1. BaLiTeF (space group P4/nmm), (100) slab, 6.7 Å thick layer: PBE calculated smallest direct gap 1.610 eV
2. bcc iron (space group Im-3m), neutral H at an interstitial site, 32 atoms per supercell, pure elements as reference: r²SCAN defect formation energy 0.08 eV
3. Rb2CaSnCl5Br (space group Amm2): SCAN hole mass (harmonic mean over directions) 0.447 m_e
4. MgHg3Zn2S6 (space group P3m1): HSE06@PBE calculated widest gap near the Fermi level 1.225 eV, calculated gap between filled and empty levels 1.225 eV
5. Mg6SiSn2 (space group Immm): PET-OMat-S (machine-learned potential) energy of formation -0.16 eV per atom
6. MgPbSSe (space group R3m), (11-20) slab, 6.1 Å thick layer: PBE0@PBE electron affinity 3.26 eV
7. ordered Ga0.5Al0.5N (space group P3m1), (11-20) slab, 9.5 Å thick layer: MACE-MPA-0+D3(BJ) (machine-learned potential) surface energy 2.22 J/m²
8. W2MoSi6 (space group C222), (001) slab, 19.9 Å thick layer: PBEsol (remark: doubtful: it includes the strain energy of another functional's geometry) surface energy 2.27 J/m²
9. ordered Zr0.5Ti0.5Si (space group Pmn21): r²SCAN volume 16.2 Å³ per atom
10. GeSi2N4 (space group P21/m), (010) slab, 7.4 Å thick layer: HSE06@PBE electron affinity 4.37 eV
11. PdSeS (space group Pca21), (100) surface, 8.5 Å film: PBE (remark: doubtful: it includes the strain energy of another functional's geometry) surface energy 0.58 J/m²
12. YAgMg (space group P31m), neutral Mg vacancy (9-fold site), 27-atom cell, from the pure elements: r²SCAN defect formation energy 0.58 eV
13. Ti3Pd5 (space group P4/mmm): PBE density of states within about 0.2 eV of the Fermi level 0.721 states/eV per atom
14. InGaAlP3 (space group P3m1), (11-20) surface, 5.9 Å film: HSE03 ionization potential 5.78 eV
15. ordered HfSe1.75Te0.25 (space group Pm): PBE+D3(BJ) shear modulus (Hill average) 25.32 GPa, Young's modulus (Hill average) 60.79 GPa, Poisson's ratio (Hill average) 0.200
16. rock-salt AgBr (space group Fm-3m): PBE shear modulus (Hill average) 8.62 GPa, Young's modulus (Hill average) 24.09 GPa, elastic constant C11 53.04 GPa, elastic constant C12 31.82 GPa, elastic constant C44 7.50 GPa, Poisson's ratio (Hill average) 0.397 [measured: shear modulus = 8.7 GPa (treated as isotropic solid), Young's modulus = 24.7 GPa, C11 = 56.2 GPa (rock salt, single crystal), C12 = 33 GPa (rock-salt, single crystal, 300 K), C44 = 7.2 GPa (300 K), Poisson's ratio = 0.401 (isotropic-solid value)]
17. PbSnS2 (space group R-3m), (10-10) slab, 8.3 Å thick layer: PBE electron affinity 3.93 eV
18. Ni2Cu3 (space group Immm), (001) slab, 6.3 Å thick layer: PBE mean distance to the nearest neighbour 2.442 Å, distance between the film's outermost nuclei 4.878 Å, shortest distance between two atoms 2.439 Å
19. Cs2AgTiF6 (space group Fm-3m): RPBE (remark: doubtful: it includes the strain energy of another functional's geometry) energy of formation -2.77 eV per atom
20. lanthanum yttrium oxide (space group P3m1), (11-20) slab, 3.8 Å thick layer: PBE ionization potential 4.32 eV
21. alpha-quartz germanium dioxide, neutral Ge self-interstitial, 27-atom supercell, Ge-rich conditions: LDA (remark: doubtful) defect formation energy 2.04 eV
22. ZrSiC2 (space group P3m1), Ga substituting for Si (site 2 of 2), 1 in 8: r²SCAN calculated widest gap near the Fermi level 1.184 eV, calculated gap between filled and empty levels 0.000 eV
23. NbMoS4 (space group P-6m2), N replacing S (next to 3 Nb), on 1 of 16 sublattice sites: PBE+D3(BJ) (remark: doubtful: the average over energy may be far from the value at the Fermi level itself, and can even change the other way) density of states within about 0.4 eV of the Fermi level 0.347 states/eV per atom
24. InVC2 (space group R3m): PET-OMat-S (machine-learned potential) shear modulus (Hill average) 40.89 GPa, Young's modulus (Hill average) 111.3 GPa, elastic constant C11 213.0 GPa, elastic constant C12 118.8 GPa, elastic constant C13 82.85 GPa, elastic constant C33 205.6 GPa